Sb3 Sn1 (Pmm2, no. 25), silicon on the antimony site (Si_{Sb}) (next to 2 Sb and 4 Sn), 1 out of 24 / DFT (r2SCAN) (remark: doubtful: the cells may differ in a second way, such as a distortion that only some of them made, so their differences needn't come from the stated change) / substitutional energy 0.96 eV
Sc2Sb, (101) film, about 7 Å thick, with Lu for the outermost Sc / DFT (PBEsol) / E_vac − EF 3.23 eV
Ga3 Hf4 Pt1 (Pmm2, no. 25), neutral gallium-on-platinum antisite defect (Ga_{Pt}), 32-atom supercell, elemental reference states / r2SCAN+SOC (remark: doubtful: it includes the strain energy of another functional's geometry) / ΔEf 1.21 eV
Ba1 Ga4 Pd3 (P4/mmm, no. 123), neutral vacant barium site (Va_{Ba}), 32-atom supercell, elemental reference states / DFT (PBEsol) / ΔEf 3.64 eV
Cu2HgSnS2Se2 (C2) / r2SCAN+D3(BJ)+SOC / calculated E_LUMO − E_HOMO 0.000 eV
Cu1 Ga3 Nd2 Zn4 (P-4m2, no. 115) / BEEF-vdW / DOS near EF (about ±0.4 eV) 1.301 states/eV per atom / spin polarisation near the Fermi level 65.85 % / maximum atom-resolved spin moment 3.268 Bohr magnetons
Ba2 La1 O6 Ru1 (Fm-3m, no. 225) / DFT (PBEsol) (remark: not the ground state) / mean atomic volume 15.4 Å^3/atom [lab value: Ba2 La1 O6 Ru1 (P-1): volume = 15.59 Å³/atom (diffraction)]
CaMgGe (P31m) / DFT (r2SCAN) / a 7.309 Å / c lattice constant 4.476 Å
CaMgLa2 (P4mm) / DFT (LDA) (remark: doubtful: it includes the strain energy of another functional's geometry) / E_form -0.02 eV atom⁻¹
As3 In6 P1 Sb2 (P-4m2, no. 115), neutral phosphorus interstitial (P_{i}), 24-atom supercell, elemental reference states / DFT (r2SCAN) / ΔEf 2.25 eV
MgAg2Cu (I4/mmm) / PET-MAD-S 1.6 (machine-learned potential) / E_form -0.06 eV atom⁻¹
Ge2 N2 O1 (Cm, no. 8), rhodium on the germanium site (Rh_{Ge}), 1 out of 12 / DFT (r2SCAN) / net spin magnetisation per cell 1 Bohr magnetons / maximum atom-resolved spin moment 0.484 Bohr magnetons